First-principles data

CaP5 (P-1) by DFT-r2SCAN -> volume per atom 21 Å3/atom
BaS (P63/mmc) by DFT-r2SCAN -> volume per atom 33 Å3/atom [experimental value: BaS (Fm-3m): volume = 32.58 Å³/atom (diffraction)]
Rh5MnMg2B2 (P4/mbm, #127) by DFT-r2SCAN -> volume per atom 13 Å3/atom
Cu2MnHfS4 (Pm) by r2SCAN+rVV10 -> volume per atom 18 Å3/atom
MoO3 (P31c, #159) by DFT-r2SCAN -> volume per atom 15 Å3/atom [experimental value: MoO3 (Pnma): volume = 12.69 Å³/atom (diffraction)]
SnGaSr2N (P2_1/m, #11) by r2SCAN+rVV10 -> volume per atom 25 Å3/atom
HgRb2S2 (I4/mmm, #139) by r2SCAN+rVV10 -> volume per atom 37 Å3/atom
Pb3O5C (P2_1/m, #11) by r2SCAN+rVV10 -> volume per atom 17 Å3/atom [experimental value: Pb3O5C (Pnma): volume = 16.12 Å³/atom (diffraction)]
RuLuC (P4_2/mmc, #131) by r2SCAN+rVV10 -> volume per atom 15 Å3/atom
ThLiTeF3 (P-6m2, #187) by DFT-r2SCAN -> volume per atom 18 Å3/atom
chernovite-(Y) (YAsO4) by DFT-r2SCAN -> volume per atom 13 Å3/atom [experimental value: volume = 12.40 Å³/atom (diffraction)]
ZnSr2O2Cl2 (I4/mmm, #139) by r2SCAN+rVV10 -> volume per atom 18 Å3/atom
Cd2Th3C (P4_132, #213) by DFT-r2SCAN -> volume per atom 24 Å3/atom
Mo3SiP2 (P-62m, #189) by DFT-r2SCAN -> volume per atom 15 Å3/atom
rhombohedral BaTiO3 (R3m) by DFT-r2SCAN -> volume per atom 13 Å3/atom [experimental value: volume = 12.83 Å³/atom (diffraction)]
Nb6PtAg (Pm-3) by DFT-PBE -> volume per atom 18 Å3/atom
Cs3PO2S2 (Pnma, #62) by DFT-r2SCAN -> volume per atom 29 Å3/atom
InPb2TlS4 (Cmmm, #65) by r2SCAN+rVV10 -> volume per atom 25 Å3/atom
Cu4Sr3 (R-3m, #166) by r2SCAN+rVV10 -> volume per atom 27 Å3/atom
CaAlSiH (P4/nmm) by DFT-r2SCAN -> volume per atom 17 Å3/atom
InKC4 (P6/mmm, #191) by r2SCAN+rVV10 -> volume per atom 18 Å3/atom
Cs2Rb2N9Cl (Pn-3, #201) by DFT-r2SCAN -> volume per atom 22 Å3/atom
La2GeI2 (P-3m1) by HSE06+D3 -> volume per atom 36 Å3/atom [experimental value: volume = 37.29 Å³/atom (diffraction)]
AgPO3 (P2_12_12_1, #19) by r2SCAN+rVV10 -> volume per atom 13 Å3/atom [experimental value: AgPO3 (P21/c): volume = 13.11 Å³/atom (diffraction)]
HgBO2 (C2) by DFT-HSE06 -> volume per atom 18 Å3/atom
NiAs-type BaO (P6_3/mmc, #194) by DFT-r2SCAN -> volume per atom 21 Å3/atom
GaAlS2 (C2/m) by DFT-r2SCAN -> volume per atom 24 Å3/atom
InNa2O2F (P-3m1, #164) by DFT-r2SCAN -> volume per atom 12 Å3/atom
NiBeF6 (R-3, #148) by DFT-r2SCAN -> volume per atom 9 Å3/atom
half-Heusler PbAuEr by DFT-r2SCAN -> volume per atom 26 Å3/atom [experimental value: volume = 25.00 Å³/atom (diffraction)]
Pd2NaSi2 (I4/mmm, #139) by DFT-PBEsol -> volume per atom 17 Å3/atom
PbBaI (P4/nmm, #129) by r2SCAN+rVV10 -> volume per atom 39 Å3/atom